HSE06 hybrid DFT predicts that Al2BeN4Si in Pc, monoclinic has a computed least direct gap of 6.53 eV.

r2SCAN meta-GGA predicts that CsMg3PTe2 in P42/mmc, tetragonal has a shear modulus of 8 GPa and a Young's modulus of 23 GPa.

r2SCAN meta-GGA gives TiAg in P-3m1 a formation energy of 0.06 eV/atom. In the lab, TiAg (P4/nmm) shows a formation enthalpy of -3.199 kJ/mol (powder, direct synthesis calorimetry).

r2SCAN+D4 gives CuTe in P3m1, trigonal a formation energy of -0.04 eV/atom. Measurements on CuTe (Pmmn) find a formation enthalpy of -23.6 kJ/mol (powder, 298 K, emf).

HSE06 hybrid DFT predicts that CsNdSeTe in R3m, rhombohedral (remark: 4f levels left out) has a computed band gap of 2.06 eV.

r2SCAN meta-GGA gives a (211)-oriented surface of Hf3NRe2 in P4132, cubic a work function of 3.56 eV.

DFT (PBEsol) gives a (0001)-oriented surface of B2Ni7Sc3 in P63/mmc, hexagonal (spin polarization neglected) a surface energy of 2.22 J/m2.

r2SCAN+U predicts that FeAl8Mo7O24 in Cm (remark: the magnetic order is undecided) has a net magnetic moment of 0.20 μB/atom.

r2SCAN meta-GGA gives a (210)-oriented surface of OsSc2 in Pnma, orthorhombic a surface energy of 1.43 J/m2.

r2SCAN meta-GGA predicts that a (010)-oriented surface of Ba3S5Sn in Pnma, orthorhombic has an ionization energy of 3.63 eV.

r2SCAN+rVV10 predicts that the (120) surface of Cu3AsS4 in Pmn21 has a surface energy of 0.45 J/m2.

r2SCAN+rVV10 gives KSe4TmZr in P-1, triclinic a volume of 30.2 Å³/atom.

r2SCAN+rVV10 gives AsPtRh in Fm-3m, cubic a density of 12.93 g/cm³, an energy above competing phases of 89 meV/atom, a cohesive energy of 5.32 eV/atom and a states at Fermi level of 0.74 per eV per atom.

r2SCAN+U gives O6SbTiV in P42nm, tetragonal a net magnetic moment of 0.00 μB/atom.

r2SCAN meta-GGA predicts that AgScSi in F-43m, cubic has a computed least direct gap of 1.28 eV.

r2SCAN+rVV10 gives CH3NH3TlGe2Cl6 in P1 a volume of 18.5 Å³/atom.

r2SCAN meta-GGA gives AlB2Fe2 in P2/m, monoclinic a formation energy of -0.31 eV/atom.

r2SCAN meta-GGA predicts that Zr4NbHgCdTlB8 in P3m1 has a volume of 13.2 Å³/atom.

r2SCAN meta-GGA gives a (100)-oriented surface of CaMgPd in Pnma, orthorhombic a work function of 2.66 eV.

r2SCAN meta-GGA gives the (01-15) surface of AlRhF6 in R-3 (remark: may be polar) a surface energy of 1.41 J/m2.

r2SCAN meta-GGA predicts that CdCu2S3SeSn in Cm, monoclinic has a net magnetic moment of 0.00 μB/atom.

r2SCAN meta-GGA gives WIr2 in Pnma a bulk modulus of 370 GPa.

r2SCAN+rVV10 gives Bi2MgSn in I-42d, tetragonal a net magnetic moment of 0.00 μB/atom.

r2SCAN+rVV10 predicts that Nb2SiTe4 in P21/c, monoclinic has a shear modulus of 25 GPa and a Young's modulus of 63 GPa.

r2SCAN meta-GGA gives a (100)-oriented surface of MoNbO4 in I41md, tetragonal a work function of 5.17 eV.

r2SCAN meta-GGA predicts that C2TaTi in R-3m, rhombohedral has a volume of 10.6 Å³/atom.

DD-RSH-CAM with spin-orbit coupling predicts that NaAg3Ge2O6 in P6322 has a computed band gap of 2.44 eV.

r2SCAN meta-GGA gives Pd5Te in P-62m, hexagonal a bulk modulus of 162 GPa.

r2SCAN+rVV10 gives NaTe2 in Pnnm, orthorhombic a formation energy of -0.47 eV/atom.

r2SCAN meta-GGA gives Ruddlesden–Popper O7Sr3Ti2 in I4/mmm, tetragonal a density of 5.05 g/cm³, an energy above competing phases of -2 meV/atom and a cohesive energy of 6.28 eV/atom.

r2SCAN meta-GGA predicts that a (111)-oriented surface of AlGeY2 in P21/m, monoclinic has a surface energy of 1.14 J/m2.

r2SCAN meta-GGA predicts that Ta3AuAl2C in Fd-3m has a net magnetic moment of 0.00 μB/atom.